TlCd [P4/mmm] / r2SCAN / calculated energy gap 0.00 eV
B<sub>2</sub>NP [P-6m2], at 4 GPa / GLLB-SC / calculated energy gap 0.58 eV
WAs<sub>2</sub> [I4/mmm] / PBE / calculated energy gap 0.00 eV
SrRuO<sub>3</sub> [I4/mcm] / HSE06 / calculated energy gap 0.00 eV [observed: SrRuO3 (phase not stated): band gap 0 eV (metallic, no gap)]
Sr<sub>2</sub>HfSnO<sub>6</sub> [P4/m], (001) biaxial strain, ε<sub>∥</sub> = +2%, ε<sub>⊥</sub> = 0 / HSE06@PBE / calculated energy gap 4.90 eV
FePS3 [C2/m], +2.4% biaxial strain in the (001) plane / r2SCAN (remark: not the ground state) / calculated energy gap 0.88 eV
SnGeO<sub>4</sub> [P2<sub>1</sub>/c] / revPBE / calculated energy gap 0.80 eV
AlGaO3 [R32] / HSE06@PBE / calculated energy gap 5.86 eV [observed: AlGaO3 (alloy, R-3c): band gap 6.45 eV (film, XPS energy-loss onset)]
1T-MoS2 [P-3m1] / HSE06 / calculated energy gap 0.00 eV
Al<sub>3</sub>GaP<sub>4</sub> [P-43m], +0.8% equibiaxial strain in (111) / HSE06@PBE / calculated energy gap 2.28 eV
Ga<sub>3</sub>PAsSb [Imm2] / GW (G0W0 from PBEsol) / calculated energy gap 1.13 eV
PbCdSeTe [R3m] / HSE06@PBE / calculated energy gap 0.50 eV
NaLi<sub>2</sub>F<sub>3</sub> [Immm], at 3 GPa / PBEsol / calculated energy gap 7.78 eV
ZnGeN2 [R-3m] / optB88-vdW / calculated energy gap 0.49 eV [observed: ZnGeN2 (Pna21): band gap 3.4 eV (photoluminescence)]
In<sub>2</sub>Al<sub>2</sub>PSbAs<sub>2</sub> [C2] / HSEsol / calculated energy gap 1.19 eV
MgZnO<sub>2</sub> [Cm], at 6 GPa / PBEsol / calculated energy gap 1.98 eV [observed: MgZnO2 (alloy, P63mc): band gap 4.5 eV (film)]
NaLiS<sub>2</sub> [P6<sub>3</sub>/mmc], -3% equibiaxial strain in (0001) / GW (G0W0 from PBE) / calculated energy gap 2.18 eV
SnGeSeTe [Pm] / LDA / calculated energy gap 0.39 eV
HfGeO<sub>4</sub> [Cmmm], -0.8% equibiaxial strain in (010) / HSE06@PBE / calculated energy gap 3.56 eV
TiSn<sub>2</sub>S<sub>6</sub> [P-3m1], at 3 GPa / HSE06 / calculated energy gap 0.97 eV
SrMgSe<sub>2</sub> [R-3m], -1.5% equibiaxial strain in (0001) / PBEsol+D3 / calculated energy gap 2.41 eV
Ca<sub>2</sub>ZrTiO<sub>6</sub> [I4/m] / PBEsol0 / calculated energy gap 5.14 eV
GeSiO<sub>4</sub> [P2<sub>1</sub>/c], +1.2% equibiaxial strain in (010) / PBE / calculated energy gap 2.47 eV
HfZrVN3 [P3m1] / PBE (remark: doubtful) / calculated energy gap 0.00 eV